Simulation summary

Formula, Space group, System, measured, Theory, Remark, Ionization energy [eV]
hexagonal WSi2, P6222, "(10-10) surface, ending in half a plane of Si over W, from the bulk band edges", -, DFT (r2SCAN), -, 4.24
trigonal calcium niobium oxide Ca5Nb4O15, P-3m1, "(0001) surface, top layer Ca, then 3 O, from the bulk band edges", -, hybrid DFT (HSE06), -, 7.02
Rh2O3(III)-type diindium trioxide, -, "(001) surface, top layer O, then In and O, from the bulk band edges", In2O3 (Ia-3): ionisation energy 8.15 eV, DFT (r2SCAN), -, 6.49
orthorhombic germanium(II) selenide, -, "(001) surface, top layer Ge, then Se, from the bulk band edges", "GeSe (orthorhombic layered, Pnma): ionisation energy 5.48 eV (XPS)", hybrid DFT (HSE06), -, 4.85
LaSb3O9, Cmcm, "(110) surface, ending in half a plane of O over half a plane of Sb, half a plane of O and 2 O, from the bulk band edges", -, DFT (r2SCAN), -, 7.58
monoclinic K3NpO4(OH)2·2H2O, P2_1/c, "(010) surface, top layer H, then KO, from the bulk band edges", -, hybrid DFT (HSE06), -, 6.02
half-Heusler TiPtGe, F-43m, "(110) surface, top layer TiPtGe, then TiPtGe, from the bulk band edges", -, hybrid DFT (HSE06), -, 4.81
monoclinic GeVTe6, C2/m, "(20-1) surface, top layer Te, then Te and Te, from the bulk band edges", -, hybrid DFT (HSE06), -, 4.80
monoclinic CaMoO4 (calcium molybdenum oxide), C2/m, "(001) surface, top layer 2 O, then Ca, from the bulk band edges", -, DFT (r2SCAN), -, 7.44
hexagonal KNiCl3 (potassium trichloronickelate(II)), P6_3cm, "(10-10) surface, top layer Cl, then KNiCl, from the bulk band edges", -, hybrid DFT (HSE06), -, 7.97
orthorhombic strontium lanthanum silver telluride SrLaAgTe3, Cmcm, "(010) surface, top layer Sr, then 2 Te, from the bulk band edges", -, r2SCAN+rVV10, -, 3.85
cubic scandium sesquioxide, -, "(110) surface, top layer ScO2, then Sc2O2, from the bulk band edges", -, hybrid DFT (HSE06), -, 6.60
orthorhombic barium tantalum oxide Ba2Ta2O7, Cmcm, "(010) surface, top layer 2 O, then Ba, from the bulk band edges", -, hybrid DFT (HSE06), -, 8.05
tetragonal MgBeSi2P4, I-4, "(100) surface, top layer 2 P, then MgBeSi2, from the bulk band edges", -, hybrid DFT (HSE06), -, 5.85
triclinic BaCa(O2)2, P-1, "(001) surface, top layer O, then Ba, from the bulk band edges", -, hybrid DFT (HSE06), -, 5.50
monoclinic KMo2O2Cl7, C2/c, "(010) surface, top layer KCl3, then 2 Cl and O2Cl2, from the bulk band edges", -, r2SCAN+U+rVV10, -, 7.00
monoclinic K3DyAs2S8, C2/c, "(11-1) surface, top layer a half layer of K, then K and S, from the bulk band edges", -, hybrid DFT (HSE06), 4f levels left out, 4.87
triclinic gadolinium yttrium oxide Gd5Y11O24, P1, "(001) surface, top layer O, then YO, O and Y2O, from the bulk band edges", -, DFT (r2SCAN), -, 5.10
rhombohedral potassium gadolinium sulfide KGdS2, R-3m, "(0001) surface, top layer a half layer of K, then S, from the bulk band edges", -, hybrid DFT (HSE06), -, 2.54
olivine-type CaYGaO4, -, "(100) surface, top layer O, then 2 Ca, from the bulk band edges", -, DFT (r2SCAN), -, 5.58
monoclinic RhSi3P3, P2_1, "(100) surface, top layer a half layer of Si, then P, P, Si and Si, from the bulk band edges", -, hybrid DFT (HSE06), -, 5.69
monoclinic MoSi2O6, C2/c, "(110) surface, top layer O, then MoO, from the bulk band edges", -, r2SCAN+U, -, 5.63
Ag2Al2SeS3, C2, "(001) surface, ending in S over Al, from the bulk band edges", -, hybrid DFT (HSE06), -, 6.86
hexagonal tungsten molybdenum sulfide WMo3S8, P-6m2, "(0001) surface, top layer S, then W, from the bulk band edges", -, r2SCAN+rVV10, -, 5.39